GaO (Pnnm) was studied in r2SCAN, where its clamped-ion permittivity ε∞ computed with the r2SCAN functional equals 4.23.

ThSn₂N (Cmcm) was studied in r2SCAN+rVV10, where its calculated bandgap energy equals 0.00 eV.

Mo6B5 (Amm2) (spin-orbit: if heavy) was studied in r2SCAN with the coupling to phonons, where its Sommerfeld constant from r2SCAN with any spin-orbit coupling correction included equals 24.66 mJ/(mol K²).

Within r2SCAN+rVV10, Heusler Fe₂TiSn (Fm-3m) is found to have a max. atomic moment of 2.14 μ_B, a spontaneous magnetization of 0.00 T and an absolute value of the spin polarization at EF of 0.00 %.

Within HSE06, on the structure from r2SCAN+U, Cr₂O₃ (Pbca) is found to have a HSE06 electronic dielectric constant of 5.37. As measured, Cr2O3 (R-3c) has an electronic permittivity of 6.5 (from n squared).

Within the Boltzmann equation for a metal (r2SCAN, scaled by Ziman's formula, with PBEsol's spin-orbit correction), In4Te2Se3 (P-3m1) (spin-orbit: if heavy) is found to have a Ziman resistivity ρe-ph at T = 77 K (r²SCAN plus SOC correction, if any) of 14.42 micro-ohm cm.

TiBe₂C₂ (P-3m1) was studied in r2SCAN, where its volume per atom equals 8.1 Å³ per atom.

Within HSE06+D3, AgNO₃ (P2₁2₁2₁) is found to have a volume per atom of 13.4 Å³ per atom. As measured, AgNO3 (Pbca) has a volume of 12.97 Å³/atom (diffraction).

Be₂B₃C₂N₇ (P1) was studied in the Bethe-Salpeter equation (on r2SCAN's bands), where its BSE binding energy of the lowest singlet exciton equals 0.572 eV, its splitting between the lowest singlet and the lowest bright exciton equals 0.000 meV, its energy difference ΔE between the first non-dark singlet state and the lowest singlet state equals 0.000 meV, its total oscillator strength per unit volume of the lowest-energy bright exciton equals 3.91 per nm³, its oscillator strength f of the lowest-energy bright exciton, maximized over light polarization equals 11.7 per nm³ and its exciton singlet–triplet splitting equals 218.1 meV.

Within r2SCAN, a (10-14)-oriented surface of YAlGe (P6₃/mmc) is found to have a specific surface energy of 0.84 J/m².

Within r2SCAN, the (010) surface of FeIrSb5Te (C2/m) (no spin) is found to have a specific surface energy of 0.86 J/m².

Within r2SCAN+rVV10, ZnBe₃Te₄ (I-42m) (temperature: 300) is found to have a largest principal value of the r2SCAN BTE lattice thermal conductivity tensor at 300 K of 23.67 W/mK, an isotropic average of the lattice thermal conductivity tensor at 300 K without isotopic disorder (phonon Boltzmann equation, r2SCAN meta-GGA) of 25.59 W/mK, a 4ph scattering rate Γ_4ph normalised by the total rate for heat-carrying modes at 300 K (BTE with r2SCAN force constants) of 7.7 %, a phonon mean-free-path at a normalised accumulated thermal conductivity of 0.5 at 300 K (Peierls–Boltzmann equation, r²SCAN) of 164.9 nm, a κph,a (300 K, r2SCAN BTE) of 23.67 W/mK and a b-axis κl at T = 300 K obtained by solving the BTE with the r²SCAN functional of 23.67 W/mK.

Ta₂W₂B (Cmcm) was studied in r2SCAN, where its density ρ equals 17.05 g/cm^3, its energy relative to competing phases equals 19 meV/atom, its cohesive energy Ec equals 8.02 eV atom⁻¹ and its density of states at the Fermi energy equals 0.33 per eV per atom.

PrNiGe (Pnma) was studied in r2SCAN, where its bulk resistivity at room temperature equals 123.0 micro-ohm cm.

Within a thermal average over PBEsol's bands (fitted to HSE06's), zinc-blende AlP is found to have an n-type conductivity effective mass from HSE06 bands of 0.335 mₑ.

Within a fit to the RPA's screening (on r2SCAN's bands), Na2LaSbS4 (C2) is found to have a screening parameter of 1.20 Å⁻¹.

FeAsSe (P2₁/c) was studied in r2SCAN+rVV10, where its volume per atom equals 15.5 Å³ per atom.

RaSr₂PbTe₄ (Cmmm) (temperature: 600, bands: hse06, doping: 21) was studied in Boltzmann transport with scattering in proportion to the density of states (r2SCAN's bands fitted to HSE06's, with spin-orbit coupling), where its Seebeck coefficient at 600 K and an electron concentration of 10²¹ cm⁻³ with a scattering rate proportional to the density of states equals -13 uV/K and its thermopower at 600 K for hole doping of 10²¹ cm⁻³ in the DOS scattering model equals 98 uV/K.

Pd5Zn5Sb (P3m1) (spin-orbit: if heavy) was studied in the Boltzmann equation for a metal (r2SCAN, scaled by Ziman's formula, with PBEsol's spin-orbit correction), where its Ziman resistivity ρe-ph at T = 77 K (r²SCAN plus SOC correction, if any) equals 3.10 micro-ohm cm.

Ag₃Sn (Pm-3m) was studied in r2SCAN, where its phonon-limited resistivity at 300 K along the most conductive direction (r2SCAN) equals 8.10 micro-ohm cm, its maximum-to-minimum directional resistivity ratio from the r²SCAN functional equals 1.00, its phonon contribution to the resistivity at 77 K (Ziman formula, r2SCAN meta-GGA) equals 1.76 micro-ohm cm, its temperature coefficient of the phonon-limited resistivity at 300 K in r2SCAN equals 0.342 % per K, its Drude relaxation time at 300 K (r2SCAN) equals 9.2 fs and its plasma energy ħω_p (r2SCAN) equals 8.10 eV.

Within r2SCAN, NaMo6S8 (R-3) is found to have a formation enthalpy of -0.89 eV atom⁻¹.

Within r2SCAN+rVV10, a (102)-oriented surface of ordered In₀.₅Ga₀.₅Sb (I-42d) is found to have a specific surface energy of 0.61 J/m².

BONH₂ (P2₁/m) was studied in HSE06+D3, where its formation enthalpy equals -1.18 eV atom⁻¹.

Cs3AlO3 (C2/m) was studied in r2SCAN, where its density ρ equals 4.93 g/cm^3, its energy relative to competing phases equals 9 meV/atom and its cohesive energy Ec equals 4.11 eV atom⁻¹.